Simulation summary

Task: estimate the MACE-MPA-0 (machine-learned potential) result for rock-salt PbTe (Fm-3m) (-0.5% biaxial strain in the (110) plane).
Answer: strain energy per atom 0.388 meV atom⁻¹ and avg. in-plane stress (+ = tension) -0.353 GPa

Task: estimate the SevenNet-0+D3(BJ) (machine-learned potential) result for Na2TaNbO6 (R3) (-3% biaxial strain in the (0001) plane).
Answer: volume per atom 11.7 Å3/atom

Task: estimate the rigid-ion Morse (force field) result for rutile GeO2 (+2% equibiaxial strain in (001)).
Answer: volume per atom 9.7 Å3/atom
Experimentally, unstrained GeO2 (P42/mnm) has a volume of 9.20 Å³/atom (diffraction).

Task: estimate the SevenNet-l3i5 (machine-learned potential) result for Fe3SSe2 (P3m1) (remark: without LO-TO splitting).
Answer: maximum zone-center phonon frequency (no LO-TO splitting) 405 1/cm

Task: estimate the PBE result for ScTaTi4 (F-43m).
Answer: density of states within about 0.2 eV of the Fermi energy 1.651 states/eV per atom, spin polarization near the Fermi level 0.54 % and maximum spin magnetic moment on a single atom 0.676 μ_B

Q: What does PBE give for Ge2Si (Imm2)?
A: The computed band gap is 0.49 eV.

Task: estimate the r2SCAN result for rutile HfO2 (P42/mnm) (+1.5% biaxial strain in the (001) plane).
Answer: computed band gap 4.32 eV
Experimentally, unstrained HfO2 (monoclinic, P21/c) has a band gap of 5.7 eV.

Q: What does PBEsol give for Mn2CuNiIn8 (P422)?
A: The density of states within about 0.4 eV of the Fermi energy is 0.482 states/eV per atom, the spin polarization near the Fermi level is 0.56 % and the maximum spin magnetic moment on a single atom is 2.929 μ_B.

Task: estimate the PBEsol result for rock-salt AgCl (Fm-3m).
Answer: CBM effective mass 0.25 m_0
In experiments on AgCl (Fm-3m), the electron mass is 0.41 m_e (polaron).

Q: What does r2SCAN give for rhombohedral BaTiO3 (R3m)?
A: The computed minimum vertical band gap is 2.941 eV.
In the lab, BaTiO3 (tetragonal, P4mm) shows a smallest direct gap of 3.13 eV (single crystal, 298 K, from k^2 extrapolation, optical absorption edge).

Task: estimate the rigid-ion Morse (force field) result for Ba2SnTiO6 (Fm-3m).
Answer: volume per atom 13.4 Å3/atom

Task: estimate the r2SCAN result for AgSrLaTeO6 (F-43m).
Answer: ΔEf -1.98 eV/atom